crystal, space group, theory, remark, result, measured
O2Si, "I4_1/amd, no. 141", DFT-PBEsol, -, calculated lowest direct bandgap 6.811 eV, "O2Si (P42/mnm): optical gap = 8.75 eV (single crystal, 290 K, optical absorption threshold)"
GaMn2W, "Fm-3m, no. 225", DFT (LDA), -, DOS near E_F (about ±0.2 eV) 1.015 states/eV per atom; Fermi-surface average of v_F 2.108 10⁵ m/s; electron spin polarization in an energy window around E_F -25.23 %; max. atomic spin moment m_s 0.300 Bohr magnetons, -
PPd2SiSr, "I4mm, no. 107", DFT-PBEsol, -, elastic tensor component C33 188.7 GPa; elastic tensor component C44 65.90 GPa; Poisson's ratio ν_H in the Hill approximation 0.302; isotropic aggregate V_P 5.202 km s⁻¹; aggregate shear-wave velocity V_S 2.771 km s⁻¹; Debye temperature from elastic constants 355.0 K, -
NbW5Ta2, I4/mmm, DFT-PBEsol, -, bulk modulus K 277 GPa, -
Br4LiNi, "I-4, no. 82", DFT-PBEsol, not the ground state; without LO-TO splitting, top zone-centre optical mode 308 cm⁻¹, -
HfS2Se4W2, "P3m1, no. 156", DFT (LDA), doubtful: it includes the strain energy of another functional's geometry, enthalpy of formation -0.73 eV atom⁻¹, -
Hf2MoSi6, "C222, no. 21", SevenNet-0 (machine-learned potential), -, enthalpy of formation -0.53 eV atom⁻¹, -
double perovskite CoFeLa2O6, "R-3, no. 148", optB88-vdW+SOC, -, magnetization M 0.49 μB/atom, -